crystal  symmetry  case  functional  remark  result  experimental value
C₁₈H₁₂P₄  P1̄, No. 2  -  rVV10  -  CBM effective mass 1.11 mₑ  -
Ba₂Ir₂Al₇Cd  P2/m, No. 10  -  r²SCAN  -  ρ 5.936 g/cm^3; average nearest-neighbor distance ⟨d_NN⟩ 2.687 Å; a 7.914 Å; unit-cell edge length b 4.139 Å; c-axis length 8.224 Å; conventional-cell β 94.14 degrees  -
Fe₃SnTe₂  P6₃/mmc, No. 194  -  r2SCAN+rVV10  -  average DOS within approximately ±0.4 eV of the Fermi level 0.594 states/eV per atom; spin polarisation in the vicinity of the Fermi level -35.14 %; largest on-site spin moment 2.923 Bohr magnetons; element-resolved orbital moment for the most magnetic element 0.088 Bohr magnetons  -
C₁₈H₁₂N₂O₂  P1̄, No. 2  -  LDA  doubtful: it includes the strain energy of another functional's geometry  heat of formation -0.19 eV atom⁻¹  -
Fe₃PtPdNi₇  Fmmm, No. 69  Fmmm ordering, 100% unlike pairs  PET-OMat-S (machine-learned potential)  -  mean atomic volume 11.9 Å3/atom  -
Ga2BN3  Imm2  at 10 GPa  revTPSS  -  reciprocal of the direction-averaged inverse hole effective mass 0.481 mₑ  -
Ga7AlN4P4  P3m1  +3.38% shear strain between [0001] and [11-20]  r²SCAN  -  ΔE vs. the undeformed cell 3.147 meV per atom; shear stress σ_s 1.903 GPa  -
Fe₁₀Si  C2/m, No. 12  ↑↓↑↓ spin stacking of (010) planes  mBEEF  doubtful: the cells may differ in a second way, such as a distortion that only some of them made, so their differences needn't come from the stated change  average DOS within approximately ±0.4 eV of the Fermi level 0.896 states/eV per atom; largest on-site spin moment 2.187 Bohr magnetons  -
hexagonal GeSb4Te7  P-3m1  +6.75% shear strain between [11-20] and [1-100]  HSE  -  calculated minimum direct energy gap 0.213 eV  -
Cd3S2Te  Cm  -  GGA-PBEsol  -  CBM effective mass 0.08 mₑ  -
GePtS₃Se  Pm, No. 6  with the lattice vectors of ZrPtS₃Se  HSE  -  calculated E_gap 1.67 eV  -
TeI4  I41/amd  +2.4% biaxial strain in the (001) plane  HSE06+D3  -  strain perpendicular to the (001) plane -1.756 %  -
MgHg₇S₄Se₄  P3m1, No. 156  +2.4% isotropic strain within the (112̄0) plane  PET-OMat-S (machine-learned potential)  -  mean atomic volume 29.0 Å3/atom  -
U₂Fe₂Ga  P4/mbm, No. 127  -  HSE  doubtful: it includes the strain energy of another functional's geometry  heat of formation 0.34 eV atom⁻¹  -
ZrTiTe₄  P2/m, No. 10  uniaxially strained by -1% along [001]  r2SCAN+D3(BJ)  -  a 6.611 Å; unit-cell edge length b 3.896 Å; c-axis length 6.670 Å; ρ 6.278 g/cm^3; average nearest-neighbor distance ⟨d_NN⟩ 2.802 Å; minimum distance from Ti to its nearest neighbors 2.788 Å  ZrTiTe4 (P2/m): c = 6.55 Å (X-ray diffraction, on the paper's own axes)
Pt₅S₃Se₆Te  P3m1, No. 156  +2.25% biaxial strain in (0001), no Poisson relaxation  v2-sregTM  -  average DOS within approximately ±0.4 eV of the Fermi level 0.266 states/eV per atom  -
Pt₅Ru  Cmmm, No. 65  -  LDA  doubtful: it includes the strain energy of another functional's geometry  heat of formation 0.05 eV atom⁻¹  -
Ni2Ag2Cu3Al3  Cm  at 9 GPa  GGA-PBEsol  -  calculated E_gap 0.00 eV  -
SnSi4O9  C2  -  BLYP  doubtful: it includes the strain energy of another functional's geometry  heat of formation -2.47 eV atom⁻¹  -
Gd₃Si₂  P4/mbm, No. 127  -  LDA  -  magnetization M 4.37 μB/atom  -
W₃TiS₇Te  P3m1, No. 156  -  SOGGA  -  average DOS within approximately ±0.4 eV of the Fermi level 0.165 states/eV per atom  -
PbHfS3  Pm-3m  -  WC  -  CBM effective mass 0.23 mₑ  -
GdHgGa  P6₃/mmc, No. 194  uniaxially strained by +1% along [11̄00]  PET-OMat-S (machine-learned potential)  -  ΔE vs. the undeformed cell 0.670 meV per atom; axial stress under uniaxial loading (tensile positive) 0.801 GPa  -
CdGa₂  I4/mmm, No. 139  -  OFR2  -  mean atomic volume 18.9 Å3/atom  -